DFT results

Ge in Ia-3 (at 3 GPa) was studied in GFN1-xTB (tight binding), where its volume equals 21.6 Å³ per atom. When Ge (Fd-3m) at ambient pressure is measured, the volume is 22.63 Å³/atom (diffraction).
Within LDA+U, BaSrCrBiO6 in F-43m is found to have an average DOS within approximately ±0.2 eV of the Fermi level of 0.601 states/eV per atom, a degree of spin polarisation around EF of 81.41 % and a max. atomic spin moment ms of 1.533 Bohr magnetons.
ScTaFe4 in P63mc was studied in PET-OMat-S (machine-learned potential), where its GH equals 64.46 GPa, its Hill-averaged Young's modulus equals 159.1 GPa, its second-order elastic constant C11 equals 185.6 GPa, its second-order elastic constant C12 equals 50.11 GPa, its second-order elastic constant C13 equals 52.63 GPa and its second-order elastic constant C33 equals 219.6 GPa.
Within PBE+D3(BJ), InB3N3As in Pmm2 (at 2 GPa) is found to have a cell parameter a of 2.607 Å, a unit-cell edge length b of 6.254 Å, a lattice constant c of 8.059 Å, a density ρ of 3.338 g/cm3, a mean distance to the closest neighbouring atom of 1.552 Å and a shortest In–neighbor distance in the first coordination shell of 2.210 Å.
Within RPBE, InGaAlP3 in P3m1 is found to have a calculated Eg (direct) of 0.975 eV.
Na3VO4 in I-42m was studied in HSE06+D3(BJ), where its calculated electronic band gap equals 5.58 eV.
Within PBE, Au3VSe3S in R3m is found to have a directional harmonic mean hole mass ⟨1/mh*⟩⁻¹ of 0.425 mₑ, a GH of 14.76 GPa, a Hill-averaged Young's modulus of 38.41 GPa, a second-order elastic constant C11 of 49.94 GPa and a second-order elastic constant C12 of 20.79 GPa.
Within GFN1-xTB (tight binding), WNb2SnS8 in C2/m is found to have a calculated electronic band gap of 0.00 eV.
Within PBE+D4, MgZn4S5 in R3m (biaxially strained by -1.5% in the (0001) plane) is found to have an effective mass of electrons of 0.18 mₑ.
Pd2SiGe in P21 (-2% uniaxial strain along [010]) was studied in PBE, where its volume equals 15.9 Å³ per atom.
Within MACE-MPA-0+D3(BJ) (machine-learned potential), In2GaAlSb4 in Fmm2 ((001) in-plane biaxial strain of +1.5%, no out-of-plane cell relaxation) is found to have an E_strain of 4.652 meV atom⁻¹ and a mean in-plane stress (negative in compression) of 1.521 GPa.
Within r2SCAN, diamond cubic Si in Fd-3m is found to have a GH of 68.32 GPa, a Hill-averaged Young's modulus of 165.8 GPa, a second-order elastic constant C11 of 167.0 GPa, a second-order elastic constant C12 of 61.13 GPa and a second-order elastic constant C44 of 81.03 GPa. Experimentally, Si (Fd-3m) has a shear modulus of 64.1 GPa, a Young's modulus of 169 GPa (along cantilever length), a C11 of 165.7 GPa (single crystal, 298 K, adiabatic), a C12 of 63.9 GPa (cubic, single crystal, 298 K) and a C44 of 80.36 GPa.
MnFePtNi in Pmmm was studied in PBE, where its softest optical mode frequency at q = 0 (negative if unstable) equals 127.8 cm-1.
cubic spinel CuRh2O4 (biaxially strained by +1% in the (001) plane) was studied in PBEsol (remark: doubtful), where its average DOS within approximately ±0.4 eV of the Fermi level equals 0.647 states/eV per atom and its degree of spin polarisation around EF equals -25.64 %.
BiSb3Te6 in R3m (biaxially strained by +1% in the (0001) plane) was studied in SevenNet-0+D3(BJ) (machine-learned potential), where its E_strain equals 0.883 meV atom⁻¹ and its mean in-plane stress (negative in compression) equals 0.428 GPa.
Ga4O in P-43m was studied in LDA, where its average DOS within approximately ±0.2 eV of the Fermi level equals 0.576 states/eV per atom.
Within PBEsol, CuAu-ordered InGaP2 in P-4m2 is found to have a GH of 40.36 GPa, a Hill-averaged Young's modulus of 102.6 GPa, a second-order elastic constant C11 of 135.6 GPa, a second-order elastic constant C12 of 30.55 GPa and a second-order elastic constant C13 of 56.68 GPa.
SnSiO4 in P21 (+3% biaxial strain in the (001) plane, other dimensions held) was studied in PBEsol, where its calculated electronic band gap equals 3.06 eV.
Within PW91, GeSi2 in P3m1 (-3% axial strain in the [0001] direction) is found to have a volume of 21.4 Å³ per atom.
In4AlGaSb6 in P3m1 was studied in PBE, where its cell parameter a equals 4.604 Å, its lattice constant c equals 44.95 Å, its density ρ equals 5.177 g/cm3, its mean distance to the closest neighbouring atom equals 2.783 Å, its shortest Ga–neighbor distance in the first coordination shell equals 2.702 Å and its distance from Ga to its farthest first-shell neighbor equals 2.771 Å.
Within PBEsol, Pd3Au3Sn2 in P-6m2 is found to have a volume of 17.1 Å³ per atom.
TaMo in Cmmm was studied in PBE, where its density ρ equals 13.61 g/cm3, its mean distance to the closest neighbouring atom equals 2.761 Å, its cell parameter a equals 3.232 Å, its unit-cell edge length b equals 4.668 Å, its lattice constant c equals 4.477 Å and its mean bond length between the Mo site and its 8 nearest neighbours equals 2.800 Å.
Cr3GaP in Pm-3m was studied in SevenNet-0 (machine-learned potential) (remark: without LO-TO splitting), where its maximum zone-center phonon frequency (no LO-TO splitting) equals 664 cm-1.
Within GLLB-SC, WMoTe4 in P-6m2 (biaxially strained by +3% in the (0001) plane) is found to have an effective mass of electrons of 0.69 mₑ.